compound	symmetry	case	lab value	functional	remark	result
MgZnSnO4	#74	-	-	GGA-PBEsol	-	shear modulus (Hill average) 56.70 GPa; Young's modulus (Hill average) 152.1 GPa
CuAu-ordered In0.5Ga0.5Sb	-	-1.2% uniaxial strain along [100]	-	GGA-PBEsol	-	energy relative to the unstrained cell 0.893 meV/atom; uniaxial stress, positive in tension -0.771 GPa
MgSnSeTe	P-6m2	at 1.5 GPa	-	r²SCAN+rVV10	-	density of states within about 0.2 eV of the Fermi level 0.497 states/eV per atom
HfNbSn2Se8	Cm	-	-	PBE+D3(BJ)	-	volume 24.5 Å³/atom
ordered Ba0.5Ca0.5TiO3	#25	-	-	GW (G₀W₀@PBE)	-	calculated smallest direct gap 4.363 eV
NiZnCr3O8	#36	-	-	PBE+U	-	formation energy -1.83 eV/atom
Hg2B2O5	#2	on the lattice of Cd2B2O5	-	GGA-PBE	-	mean distance to the nearest neighbour 1.520 Å; mean distance from the Hg site to its 6 nearest neighbours 2.456 Å
PtCuAsS2	#36	-2.4% uniaxial strain along [010]	-	optB88-vdW	doubtful	density of states within about 0.2 eV of the Fermi level 0.087 states/eV per atom
CdI2	-	sheet	-	r²SCAN+rVV10	-	electron affinity 3.46 eV
TiTaGe2Si2	#22	-	-	r²SCAN	-	longest distance from Si to its first shell of neighbours 3.321 Å
ordered WSe1.75Te0.25	#6	+0.8% biaxial strain in the (001) plane	-	GFN1-xTB (tight binding)	-	calculated band gap 0.97 eV
YFe5	#191	-	-	SevenNet-0 (machine-learned potential)	-	formation energy -0.14 eV/atom
CdHg2S3	Cm	-	-	PET-OMAD-S (machine-learned potential)	-	shear modulus (Hill average) 14.97 GPa; Young's modulus (Hill average) 41.42 GPa
ordered Si0.5Ge0.5	#166	-	Si0.5Ge0.5 (diamond-type random alloy, Fd-3m): highest zone-centre phonon = 490 cm⁻¹ (film, 300 K, Raman scattering)	Tersoff (force field)	without LO-TO splitting	highest zone-center phonon 502 cm-1
Pb2HgGa2O6	#166	-	-	PBE+D3	doubtful: it includes the strain energy of another functional's geometry	formation energy -1.04 eV/atom
ordered Sr5Ge1.5Si1.5	#22	-	-	GGA-PBEsol	-	formation energy -0.51 eV/atom